With r2SCAN+SOC, we obtain for Ga₂Cr₄CN (P3̄m1, no. 164) a magnetic anisotropy constant of 0.62 MJ/m³ and a magnetic anisotropy energy of 0.090 meV per magnetic atom.
Calculations on VTi₂AlO₆ (P1, no. 1) with r2SCAN+U yield a Neel temperature of 60 K, a mean field temperature of 358 K, a Curie Weiss temperature of -233 K, a magnon bandwidth of 183 meV, a fastest magnon speed of 13 km/s and a slowest magnon speed of 2.5 km/s.
With r2SCAN, we obtain for MgTi2V (P4/mmm) an interband ε2 (3 eV) of 17 and an interband ε2 (5 eV) of 5.7.
Calculations on MgMnP2O7 (C2) with r2SCAN+U yield an electrons per atom (filled shells, Mn 3d) of 5.2, a band centre from the valence band top (filled shells, Mn 3d) of -2.16 eV, an electrons per atom (filled shells, P 3p) of 1.1, a band centre from the valence band top (filled shells, P 3p) of -6.56 eV, an electrons per atom (filled shells, O 2p) of 5.1 and a band centre from the valence band top (filled shells, O 2p) of -4.08 eV.
With r2SCAN, we obtain for sodium ferrate(IV) (P1̄, no. 2) a nearest neighbours (Fe–O) of 1.78 Å and a nearest neighbours (Na–O) of 2.28 Å.
With r2SCAN, we obtain for TiYAs₂ (R3̄m, no. 166) an electrons per atom (filled shells, Y 4d) of 2.1, an electrons per atom (filled shells, Ti 3d) of 2.8, a band centre from the Fermi level (filled shells, Ti 3d) of -2.50 eV, an electrons per atom (filled shells, As 4s) of 1.6, a band centre from the Fermi level (filled shells, As 4s) of -11.32 eV and an electrons per atom (filled shells, As 4p) of 3.9.
Calculations on Cs2PaSeI5 (I4mm) with r2SCAN+rVV10 yield a shear modulus of 6.7 GPa, a Young's modulus of 17.3 GPa, a Poisson ratio of 0.29, a density of 5.10 g/cm³, a hydrostatic bulk modulus of 13.6 GPa and a universal anisotropy index of 0.60.
Calculations on Ba3CaPt2O9 (P-3m1) with r2SCAN yield a formation energy of -2.00 eV/atom.
Calculations on Al₃ZnSc₁₂ (P4/mmm, no. 123) with r2SCAN yield a site moments (Zn) of -0.04 μB.
Measurements on DyBi (Fm-3m) find a band gap of 0 eV (metallic, no gap). Calculations on NaCl-type dysprosium monobismuthide with HSE06 (remark: 4f levels left out) yield a theoretical band gap of 0.00 eV.
With r2SCAN, we obtain for Pt₈GeSi₂ (C2/m, no. 12) a nearest neighbours (Pt–Si) of 2.41 Å and a nearest neighbours (Pt–Ge) of 2.47 Å.
With r2SCAN+rVV10, we obtain for KRbSiOSeS (P1̄, no. 2) a mean electron effective mass of 0.39 m_e.